DFT results

NbMg2N3 (space group No. 14)
functional: r²SCAN
net magnetization: 0.00 μB/atom

AlYO3 perovskite
functional: a learned potential, at 300 K with vibrations, on a structure that the potential relaxed and DFT didn't
volume at 300 K from a machine-learned potential including vibrational effects: 10.18 Å³/atom
experiment: AlYO3 (P63/mmc): volume 12.34 Å³/atom (diffraction)

Cs2Cu(SO4)2·6H2O (space group P21/c)
functional: r2SCAN+U+rVV10
remark: the magnetic order is undecided
maximum local magnetic moment: 0.79 μ_B
Js: 0.03 T
ferromagnetic stabilization energy relative to the lowest competing magnetic order: 0.0 meV per magnetic atom

Ni8HfMg3 (space group No. 160)
functional: PBEsol+DMFT at 600 K with a fixed double counting, paramagnetic
energy gap from paramagnetic DMFT: 0.0 eV
DFT+DMFT mass enhancement factor: 1.43
electronic specific heat coefficient γ per formula unit from dynamical mean-field theory: 31.4 mJ/(mol K²)
highest DMFT-calculated instantaneous local moment along the quantization axis: 0.99 μ_B
maximum single-axis long-lived local moment of the paramagnetic phase from DMFT: 0.11 μ_B

Sr2LaIrO6 (space group R-3)
functional: r²SCAN
B0: 130 GPa

chalcopyrite-type LiPN2
functional: r²SCAN
shear modulus: 107.3 GPa
modulus of elasticity: 258 GPa

B1 LiCl
functional: r2SCAN+rVV10
B0: 37 GPa
experiment: bulk modulus 32.4 GPa

Mn3Sb (space group P63/mmc)
functional: r²SCAN
shear modulus: 36 GPa
modulus of elasticity: 91 GPa

AlGeTe (space group R-3m)
functional: optB86b-vdW
ΔHf: -0.28 eV per atom

Ag2F3 (01-12) surface (space group No. 167)
functional: r²SCAN
vacuum work function: 6.20 eV

Al3Mn (space group No. 187)
functional: r²SCAN
net magnetization: 0.09 μB/atom

NiThGe3 (11-1) surface (space group No. 10), nonmagnetic calculation
functional: r²SCAN
surface energy σ: 1.08 J m⁻²

Rh2CoSe4 (space group No. 12)
functional: r²SCAN
net magnetization: 0.00 μB/atom

La3TlO6 (space group No. 73), nonmagnetic calculation
functional: r²SCAN
theoretical lowest direct bandgap: 1.71 eV

Al2MnSi (0001) surface (space group No. 194)
functional: r²SCAN
vacuum work function: 3.70 eV

Sr2GdRuO6 (space group P21/c)
functional: HSE06
theoretical electronic band gap: 2.36 eV